Simulation summary

Rb₂MnBr₄ (I4/mmm) was studied in r2SCAN+U+rVV10, where its cell volume per atom equals 33.9 A^3/atom. Zr5SiSb3 (P63/mcm) was studied in r2SCAN+rVV10, where its ρ equals 7.54 g/cc, its energy relative to the most stable decomposition products equals -27 meV/atom, its crystal binding energy relative to isolated atoms equals 5.72 eV per atom and its electronic DOS g(EF) equals 0.41 per eV per atom. Within r²SCAN, KWSbO₆ (P1̄) is found to have a cell volume per atom of 13.7 A^3/atom. Within r2SCAN+D4, P₄S₃ (phosphorus sesquisulfide) (Pnma) is found to have a formation enthalpy of -0.15 eV per atom. Experimentally, P4S3 (A) has a formation enthalpy of -53.5 kcal/mol (298 K). KZnAs (P6̄m2) was studied in r²SCAN, where its cell volume per atom equals 26.4 A^3/atom. In experiments on KZnAs (P63/mmc), the volume is 26.43 Å³/atom (diffraction). Na₂Tl₁₀O₅I₂ (C2/m) was studied in r2SCAN+rVV10, where its ρ equals 8.21 g/cc, its energy relative to the most stable decomposition products equals 48 meV/atom and its crystal binding energy relative to isolated atoms equals 3.06 eV per atom. RbYMg2S4 (R-3m) was studied in r2SCAN+rVV10, where its formation enthalpy equals -1.88 eV per atom. Within r²SCAN, LiCoNiSi (F4̄3m) is found to have a ρ of 6.20 g/cc, an energy relative to the most stable decomposition products of -26 meV/atom, a crystal binding energy relative to isolated atoms of 4.32 eV per atom and an electronic DOS g(EF) of 0.27 per eV per atom. RbKLi2O2 (P4/nmm) was studied in r²SCAN, where its shear modulus μ equals 21 GPa and its Young's modulus (Y) equals 51 GPa. Fe2CuBe3 (P63/mmc) was studied in r²SCAN, where its net spin moment equals 0.78 μ_B/atom. Within r²SCAN, cubic cesium lithium molybdate is found to have a calculated direct gap Eg^dir of 5.06 eV. In the lab, it shows an optical gap of 4.2 eV (single crystal, optical absorption edge). Within r2SCAN+D4, (SBrF2)(BF4) (Pnma) is found to have a cell volume per atom of 16.1 A^3/atom. Within r²SCAN, VNi₆Ga (P4/mmm) is found to have a ρ of 8.98 g/cc, an energy relative to the most stable decomposition products of -11 meV/atom, a crystal binding energy relative to isolated atoms of 4.71 eV per atom and an electronic DOS g(EF) of 0.19 per eV per atom. LaY₂Ge₆ (P4̄m2) was studied in r²SCAN, where its smallest principal value of the plasma frequency tensor equals 2.21 eV, its maximum plasma frequency over all directions equals 4.61 eV, its root mean square Fermi velocity equals 5.90 10⁵ m/s, its resistivity scaling figure of merit ρ0 × λ equals 20.4 10⁻¹⁶ Ω m², its ρλ along the best axis equals 15.8 10⁻¹⁶ Ω m² and its resistivity–mean free path product along the least favorable axis equals 49.0 10⁻¹⁶ Ω m². Mn3ScO5H (P-3m1) was studied in r2SCAN+rVV10, where its calculated band-gap energy equals 0.92 eV. ilmenite-type NiMnO3 (R-3) was studied in r2SCAN+U, where its incompressibility equals 206 GPa.